Simulation summary

When a sodium atom occupying a strontium lattice site (NaSr) (next to 4 Ag and 3 Ga) in monoclinic AgGaSr₂ (space group P2₁/m, #11) (1 in 16) is calculated with SG4, the DOS near EF (about ±0.4 eV) is 0.721 states/eV per atom.
When a rhodium atom occupying a cobalt lattice site (RhCo) in cubic AlCoIrMg (space group F-43m, #216) (1 in 8) is calculated with PET-OMat-S (machine-learned potential), the substitutional energy is -1.15 eV.
When tetragonal CuY₃Zn₂ (space group P4/mmm, #123) is calculated with DFT (r2SCAN), the bulk modulus B is 68 GPa.
We ran HSE12s+SOC on the (100) surface of YNi2Al2 (space group I4/mmm) (5.9 Å film) and found that its work function is 3.99 eV.
When an antimony atom occupying a silicon lattice site (SbSi) in trigonal Si₃Zr₅ (space group P-31m, #162) (1 in 18) is calculated with DFT (LDA) (remark: doubtful: it includes the strain energy of another functional's geometry), the substitutional energy is 0.40 eV.
When trigonal FeO₉Sn₂Sr₃ (space group P-3m1, #164) is calculated with HISS, the calculated energy band gap is 0.00 eV.
When neutral silicon on the germanium site (SiGe) in tetragonal CGe₄Si₅ (space group I-4, #82) (40-atom cell) is calculated with DFT (r2SCAN), the mean radial displacement of the defect's first coordination shell (positive outward) is -0.032 Å and the largest displacement of a host atom is 0.035 Å.
We ran MACE-MPA-0 (machine-learned potential) on La4Cu4S7O (space group R3m) and found that its highest Γ-point phonon frequency of the simulation cell is 466.9 1/cm.
When an arsenic atom occupying a selenium lattice site (AsSe) (site 2 of 3) in triclinic GeSe₃Tl₂ (space group P-1, #2) (1 in 18) is calculated with r2SCAN+SOC (remark: doubtful: it includes the strain energy of another functional's geometry), the substitutional energy is 1.87 eV.
We ran hybrid DFT (HSE06) on a thin film exposing the (110) face of CrGdO₄ (about 10 Å thick) and found that its max. atomic spin moment ms is 6.947 μB.
We ran DFT-PBEsol on a neutral tin vacancy defect (VSn) (5-fold site) in triclinic AuCuSn₃ (space group P-1, #2) (30-atom cell) and found that its DOS near EF (about ±0.4 eV) is 0.427 states/eV per atom.
We ran hybrid DFT (HSE06) on a thin film exposing the (110) face of CuK₂O₂ (about 11 Å thick (on the ordered crystal's own axes), with Ni for the outermost Cu) (remark: doubtful) and found that its EA is 2.95 eV.
When cubic ordered CdTe₀.₇₅Se₀.₂₅ (space group P-43m, #215) is calculated with DFT (r2SCAN), the directionally averaged hole effective mass (harmonic mean) is 0.206 m_0, the highest Γ-point phonon frequency of the simulation cell is 162.5 1/cm and the enthalpy of mixing ΔH_mix from the F-43m end members CdSe and CdTe is 10.70 meV atom⁻¹.
When a neutral aluminum vacancy defect (VAl) (12-fold site) in orthorhombic Al₃Pt (space group Cmcm, #63) (32-atom cell) is calculated with DFT (r2SCAN), the DOS near EF (about ±0.4 eV) is 0.285 states/eV per atom.
We ran hybrid DFT (HSE06) on a bismuth atom occupying a niobium lattice site (BiNb) in trigonal NbS (space group P3m1, #156) (1 in 18) and found that its substitutional energy is 4.84 eV.
When a scandium atom occupying a titanium lattice site (ScTi) in cubic AlTaTiW (space group F-43m, #216) (1 in 8) is calculated with r2SCAN+SOC, the DOS near EF (about ±0.4 eV) is 0.466 states/eV per atom.
We ran r2SCAN+rVV10 on the (001) surface of monoclinic O₄RhTa (space group P2/c, #13) (10.2 Å film) and found that its IP is 6.07 eV.
When a sheet of Sn2S3 (space group P21/m) (2 layers) is calculated with hybrid DFT (HSE06), the calculated energy band gap is 1.48 eV. Measurements on bulk Sn2S3 (Pnma) find a band gap of 1.15 eV (powder, optical measurement).
When cubic BaO₆SnSrTi (space group F-43m, #216) is calculated with DFT-PBEsol, the mean atomic volume is 13.0 Å³/atom.
We ran r2SCAN+rVV10 on tetragonal NbRu₂V (space group P4/mmm, #123) and found that its mean atomic volume is 14.5 Å³/atom.
We ran hybrid DFT (HSE06) on the (100) surface of anti-Ruddlesden-Popper I₂Na₄O (6.9 Å film) and found that its EA is 2.11 eV.
We ran MACE-MPA-0 (machine-learned potential) on a titanium atom occupying a hafnium lattice site (TiHf) in cubic Fe₄HfMo (space group F-43m, #216) (1 in 4) and found that its substitutional energy is -0.06 eV.
We ran AM05 on a selenium atom occupying a tellurium lattice site (SeTe) (next to 2 Hg and 2 Mg) in monoclinic Hg₂MgTe₃ (space group Cm, #8) (1 in 18) (remark: doubtful: it includes the strain energy of another functional's geometry) and found that its substitutional energy is -0.46 eV.
When the (111) surface of cubic BNi₆Y₂ (space group Fm-3m, #225) (8.9 Å film) is calculated with r2SCAN+rVV10, the surface energy per unit area is 1.65 J/m².